Q: What does SevenNet-l3i5 (machine-learned potential) give for Fe1 I6 Pb2 [Fm$\bar{3}$m, cubic] (remark: without LO-TO splitting)?
A: The highest phonon wavenumber at q = 0 (without LO–TO splitting) is 185 cm^-1.

Experiment gives unstrained ZrTiO4 (zirconium titanate, Zr/Ti disordered, Pbcn) a highest zone-centre phonon of 790 cm⁻¹ (powder, Raman spectroscopy).
Task: estimate the r2SCAN meta-GGA result for zirconium titanate [Pmma, orthorhombic] ((001)-plane biaxial strain: -1.5%) (remark: without LO-TO splitting).
Answer: highest phonon wavenumber at q = 0 (without LO–TO splitting) 707 cm^-1

Experimentally, GaP (zinc blende, F-43m) at ambient pressure has a highest zone-centre phonon of 367 cm⁻¹ (Raman spectroscopy).
Task: estimate the DFT-LDA result for gallium(III) phosphide [P6$_{3}$mc, hexagonal] (at 10 GPa) (remark: without LO-TO splitting).
Answer: highest phonon wavenumber at q = 0 (without LO–TO splitting) 421 cm^-1

Q: What does DFT (PBE) give for Br1 Cl1 Li1 Na1 [R3m, rhombohedral] (remark: without LO-TO splitting)?
A: The highest phonon wavenumber at q = 0 (without LO–TO splitting) is 289 cm^-1.

Task: estimate the DFT (PBE) result for YSc2InN4 [P2/m] (+0.5% uniaxial strain along [001]) (remark: without LO-TO splitting).
Answer: highest phonon wavenumber at q = 0 (without LO–TO splitting) 593 cm^-1

Task: estimate the PET-OMAD-S (machine-learned potential) result for Hf1 N2 W1 [P$\bar{6}$m2, hexagonal] (remark: without LO-TO splitting).
Answer: highest phonon wavenumber at q = 0 (without LO–TO splitting) 583 cm^-1

Task: estimate the PET-OMat-S (machine-learned potential) result for Ta2CrMoP4 [P3m1] (remark: without LO-TO splitting).
Answer: highest phonon wavenumber at q = 0 (without LO–TO splitting) 420 cm^-1

Task: estimate the DFT (PBE) result for cubic perovskite SrNbO$_{3}$ (uniaxial strain ∥ [110]: -1.5%, transverse dimensions constant) (remark: without LO-TO splitting).
Answer: highest phonon wavenumber at q = 0 (without LO–TO splitting) 614 cm^-1

Task: estimate the PBE+D3 result for rock-salt CaTe [Fm-3m] (remark: without LO-TO splitting).
Answer: highest phonon wavenumber at q = 0 (without LO–TO splitting) 158 cm^-1

Task: estimate the r2SCAN meta-GGA result for SbNbO4 [P21/c] (started as P-1) (remark: without LO-TO splitting).
Answer: highest phonon wavenumber at q = 0 (without LO–TO splitting) 893 cm^-1

Task: estimate the DFT (PBE) result for C2 Hf1 Si1 [P$\bar{4}$m2, tetragonal] (remark: without LO-TO splitting).
Answer: highest phonon wavenumber at q = 0 (without LO–TO splitting) 735 cm^-1

Measurements on unstrained SiO2 (rutile (stishovite), P42/mnm) find a highest zone-centre phonon of 967 cm⁻¹ (Raman scattering).
Q: What does DFT (PBEsol) give for SiO2 [Pna21] (+0.8% uniaxial strain along [001]) (remark: without LO-TO splitting)?
A: The highest phonon wavenumber at q = 0 (without LO–TO splitting) is 1178 cm^-1.

Q: What does MACE-MPA-0 (machine-learned potential) give for PtS [P42/mmc] (remark: without LO-TO splitting)?
A: The highest phonon wavenumber at q = 0 (without LO–TO splitting) is 394 cm^-1.

Q: What does PET-OMat-S (machine-learned potential) give for Fe1 Mn1 Ni6 [Fm$\bar{3}$m, cubic] (remark: without LO-TO splitting)?
A: The highest phonon wavenumber at q = 0 (without LO–TO splitting) is 298 cm^-1.

Q: What does MACE-MPA-0+D3(BJ) (machine-learned potential) give for As1 Ga3 Sb2 [I$\bar{4}$m2, tetragonal] (+1.2% axial strain in the [001] direction) (remark: without LO-TO splitting)?
A: The highest phonon wavenumber at q = 0 (without LO–TO splitting) is 234 cm^-1.

Q: What does vdW-DF-cx give for Al3 As2 Sb1 [P3m1, trigonal] (remark: without LO-TO splitting)?
A: The highest phonon wavenumber at q = 0 (without LO–TO splitting) is 370 cm^-1.